Calculated properties

DFT (PBE) predicts that monoclinic Ca4LaO(BO3)3 (Cm, no. 8) has a cell volume per atom of 13.2 Å³ per atom. As measured, it has a volume of 13.01 Å³/atom (diffraction). HSE06 hybrid DFT predicts that cubic CaF2 has a single-crystal elastic constant C33 of 165 GPa, a single-crystal elastic constant C44 of 32.4 GPa and a single-crystal elastic constant C66 of 32.4 GPa. Experiment gives it a C44 of 33.9 GPa (fluorite, single crystal, 298 K) and a C66 of 33.8 GPa (fluorite, single crystal). revPBE+D3 gives L21 Ni2TiIn a net magnetization of 0.00 μB per atom. PBE0 gives alpha-Bi a cell volume per atom of 36.2 Å³ per atom. In the lab, it shows a volume of 34.99 Å³/atom (4 K, diffraction). evGW0 gives tetragonal NaInTe2 (I4/mcm, no. 140) (r2SCAN+rVV10 optimized structure) a computed smallest direct band-gap energy E_g,dir of 2.00 eV. r²SCAN0 predicts that β-SiC has an ω_max(Γ) with LO-TO splitting of 1016 cm⁻¹ and a longitudinal-optical (LO) phonon frequency at the Brillouin zone center of 1016 cm⁻¹. Measurements on it find a zone-centre LO phonon of 972 cm⁻¹ (3C, bulk value). PBE0 gives stannite Cu2CdSnSe4 (I-42m, no. 121) a ΔH_f of -0.51 eV/atom. OFR2 predicts that cubic Cu12Sb4S13 (I-43m, no. 217) has a unit-cell edge length a of 10.228 angstrom. In the lab, it shows a = 10.34 Å (tetrahedrite).